Within revPBE+D3, Ca2CuO3 in Immm is found to have a lattice constant a of 3.219 Å, a lattice constant b of 3.798 Å and a lattice constant c of 12.109 Å. Experimentally, Ca2CuO3 (Immm) has a = 3.259, b = 3.779, c = 12.239 Å (diffraction, on the paper's own axes). Within B3LYP, orthorhombic EuF3 is found to have a lattice constant a of 6.671 Å, a lattice constant b of 7.092 Å and a lattice constant c of 4.453 Å. Experiment gives it a = 6.616, b = 7.013, c = 4.392 Å (diffraction, on the paper's own axes). L21 Pd2TiIn was studied in r²SCAN+rVV10, where its lattice constant a equals 6.376 Å. In the lab, it shows a = 6.365 Å. Within r²SCAN-L, laurite (RuS2) is found to have a lattice constant a of 5.662 Å. In experiments on it, a = 5.57 Å (laurite, artificial crystals, X-ray diffraction).